First-principles data

[RPBE] BeGa2O4 (P2_1/m, monoclinic), compare: mixture: V_0 (RPBE) = 11.95 Å³/atom, energy of formation E_f at the RPBE level = -1.913 eV atom⁻¹
[RPBE] cubic perovskite PbMoO3, compare: mixture: V_0 (RPBE) = 13.39 Å³/atom, energy of formation E_f at the RPBE level = -1.352 eV atom⁻¹, RPBE max. site moment = 0.68 Bohr magnetons
[RPBE] C14H3F4 (P-6, hexagonal), compare: mixture: V_0 (RPBE) = 11.32 Å³/atom, energy of formation E_f at the RPBE level = -0.488 eV atom⁻¹
[RPBE] Pd8Ge (Cmmm), compare: mixture: V_0 (RPBE) = 16.28 Å³/atom, energy of formation E_f at the RPBE level = -0.181 eV atom⁻¹
[RPBE] L11 CoPt, compare: mixture: V_0 (RPBE) = 13.94 Å³/atom, energy of formation E_f at the RPBE level = -0.047 eV atom⁻¹, RPBE max. site moment = 1.98 Bohr magnetons [experiment: CoPt (P4/mmm): volume 13.34 Å³/atom (diffraction), formation enthalpy -25 kJ/mol (thermochemical compilation)]
[RPBE] ZrBe2 (P6/mmm), compare: mixture: V_0 (RPBE) = 13.89 Å³/atom, energy of formation E_f at the RPBE level = -0.175 eV atom⁻¹
[RPBE] LiGa2 (P6_3/mmc, hexagonal), compare: mixture: V_0 (RPBE) = 18.30 Å³/atom, energy of formation E_f at the RPBE level = -0.233 eV atom⁻¹
[RPBE] Li3SnGe2 (Cmcm, orthorhombic), compare: mixture: V_0 (RPBE) = 19.87 Å³/atom, energy of formation E_f at the RPBE level = -0.215 eV atom⁻¹
[RPBE] ordered NiIn0.5Ga0.5 (Pmm2, orthorhombic), compare: mixture: V_0 (RPBE) = 16.64 Å³/atom, energy of formation E_f at the RPBE level = -0.238 eV atom⁻¹
[RPBE] LiAg3 (Pm-3m, cubic), compare: elements: V_0 (RPBE) = 17.92 Å³/atom, energy of formation E_f at the RPBE level = -0.143 eV atom⁻¹
[RPBE] In6SnO7(OH)7 (P1, triclinic), compare: mixture: V_0 (RPBE) = 10.88 Å³/atom, energy of formation E_f at the RPBE level = -1.191 eV atom⁻¹
[RPBE] LiMgGa10O16 (C222_1, orthorhombic), compare: mixture: V_0 (RPBE) = 10.90 Å³/atom, energy of formation E_f at the RPBE level = -1.721 eV atom⁻¹